DFT results

Formula, Space group, Case, Theory, Remark, Result, lab value
ZrSnPtS6, P3m1, -0.5% biaxial strain in the (0001) plane, r²SCAN+D3(BJ), -, electron effective mass 0.59 m₀, -
RbKNaAs, P63mc, on the lattice of RbKNaSb, SOGGA, -, isotropic shear modulus μ (Hill approximation) 5.12 GPa; E_Hill 12.67 GPa; single-crystal elastic constant C11 16.38 GPa; single-crystal elastic constant C12 6.66 GPa; single-crystal elastic constant C13 5.25 GPa; single-crystal elastic constant C33 8.95 GPa, -
Fe3TlCd2, P4/mmm, -, DFT-r2SCAN, -, formation energy per atom 0.5 eV per atom, -
ZnSe, P4_2/mnm, (100)-plane biaxial strain: +1.5%, DFT-r2SCAN, -, "hole effective mass (harmonic mean over directions) 0.377 m₀; elastic strain energy 2.594 meV per atom; average in-plane normal stress (+ tensile, − compressive) 1.139 GPa", "unstrained ZnSe (zincblende, F-43m): hole mass 0.6 m_e (300 K)"
Fe6Co5Ni, Immm, -, MACE-MPA-0 (machine-learned potential), -, isotropic shear modulus μ (Hill approximation) 96.05 GPa; E_Hill 248.6 GPa; Poisson's ratio from the Hill-averaged bulk and shear moduli 0.294; aggregate compressional wave velocity VP 6.353 km s⁻¹; polycrystalline shear wave velocity 3.430 km s⁻¹; Debye characteristic temperature from elastic data 502.5 K, -
Ti6O, P-31c, (0001)-plane biaxial strain: +2%, SevenNet-0 (machine-learned potential), -, "elastic strain energy 6.195 meV per atom; average in-plane normal stress (+ tensile, − compressive) 3.130 GPa", -
CuCo2Sn2, Pmma, "(100) plane strained biaxially by +1.6%, remaining dimensions unchanged", TASK, -, electronic density of states near the Fermi level (within about 0.2 eV) 0.589 states/eV per atom; spin polarization around the Fermi energy -43.42 %; largest local spin magnetic moment μ_spin 1.138 Bohr magnetons, -
V5Ga4, I4/mmm, (001)-plane biaxial strain: +2.25%, DFT-r2SCAN, -, strain along the (001) plane normal -2.506 %, -
Mn2S3, R-3c, -, r²SCAN+SOC, -, electronic density of states near the Fermi level (within about 0.2 eV) 0.472 states/eV per atom; largest local spin magnetic moment μ_spin 2.922 Bohr magnetons; largest single-atom μ_orb (magnitude) 0.004 Bohr magnetons, -
CuRhF6, P-3, -, DFT-PBEsol, doubtful, largest local spin magnetic moment μ_spin 0.772 Bohr magnetons; energy relative to the ordered R-3 structure 54.17 meV per atom, -
Pb2Zn2Se3Te, P3m1, -, WC, doubtful: it includes the strain energy of another functional's geometry, formation energy per atom -0.4 eV per atom, -
WMo3S6Se2, Imm2, at 2 GPa, r²SCAN+rVV10, -, hole effective mass (harmonic mean over directions) 0.700 m₀, -
stannite Cu2ZnGeTe4, -, (110)-plane biaxial strain: -0.5%, DFT-HSE06, -, "calculated direct gap Eg,dir 0.492 eV", -
CdGeAl2O5, P3m1, -, r²SCAN+rVV10, -, theoretical density 5.366 g/cc; mean distance to the closest neighbouring atom 2.059 angstrom; a 2.986 angstrom; cell length c 12.78 angstrom; average distance from the Al site to its 3 nearest neighbors 1.834 angstrom, -
C6H4IN3, Fdd2, -, rVV10, -, hole effective mass (harmonic mean over directions) 1.984 m₀, -
Sr2Fe4GeP3, Amm2, -, r²SCAN+rVV10, -, electronic density of states near the Fermi level (within about 0.2 eV) 0.537 states/eV per atom, -
AsAlNSb, P3m1, lattice fixed to that of InAlNSb, r²SCAN+D3(BJ), -, electronic density of states near the Fermi level (within about 0.2 eV) 0.307 states/eV per atom, -
Sc5Zn4Al, P4/mmm, -, PET-MAD-S 1.6 (machine-learned potential), -, formation energy per atom -0.5 eV per atom, -
15R-ZnS, R3m, -, MS1, -, "calculated direct gap Eg,dir 2.767 eV", "ZnS (sphalerite, F-43m): band gap 3.6 eV (at Γ)"
MnCoGe, P6_3/mmc, -, DFT (LDA), -, electronic density of states near the Fermi level (within about 0.2 eV) 0.818 states/eV per atom; spin polarization around the Fermi energy -17.91 %; largest local spin magnetic moment μ_spin 2.206 Bohr magnetons; magnetocrystalline anisotropy energy (positive for an easy axis) -0.014 meV per atom; uniaxial magnetocrystalline anisotropy constant Ku (positive for easy axis) -0.193 MJ/m³; orbital magnetic moment of the most magnetic element 0.017 Bohr magnetons, "ordered moment 2.4 μB (hexagonal Ni2In-type, for Mn, NMR)"
Sn4Se3Te, Pm, lattice fixed to that of Ge4Se3Te, rev-vdW-DF2, -, electronic density of states near the Fermi level (within about 0.2 eV) 0.070 states/eV per atom, -
SrZn2YTe4, P2/m, -, DFT-PBEsol, -, calculated electronic band gap 0.0 eV, -
CaAlCl5, C2/c, -, DFT-HSE06, -, calculated electronic band gap 5.4 eV, -
LaRuGe, P4/nmm, -, r²SCAN+rVV10, -, average volume per atom 22 A^3/atom, -
Cu4In2Al2S6TeSe, P1, at 0.5 GPa, DFT-PBEsol, -, electron effective mass 0.12 m₀, -
MnFe2, Fmmm, (001)-plane biaxial strain: +0.8%, DFT-PBEsol, -, a 2.782 angstrom; unit-cell parameter b 3.945 angstrom; cell length c 11.83 angstrom; theoretical density 8.523 g/cc; mean distance to the closest neighbouring atom 2.408 angstrom; shortest Mn–neighbor distance in the first coordination shell 2.408 angstrom, -
MgSc2ZrO6, R3, -, DFT-PBEsol, -, formation energy per atom -3.4 eV per atom, -
CsBe2I5, C2, -, DFT-PBEsol, -, "lowest zone-centre optic mode frequency (negative when imaginary) 29.14 cm^-1; orientationally averaged electronic relative permittivity εr,∞ 3.881; long-wavelength index of refraction (isotropic average) 1.970", -
In3Ga4AlP8, Pm, -, DFT (LDA), doubtful: it includes the strain energy of another functional's geometry, formation energy per atom -0.3 eV per atom, -
C2CdN2Se2, P2_1/c, -, optB88-vdW, -, average volume per atom 20 A^3/atom, -
SrSnSe2, P4/mmm, -, DFT-PBEsol, -, Debye characteristic temperature from elastic data 242.0 K, -
TiTaNiAl5, P4/mmm, -, DFT-PBEsol, -, average volume per atom 15 A^3/atom, -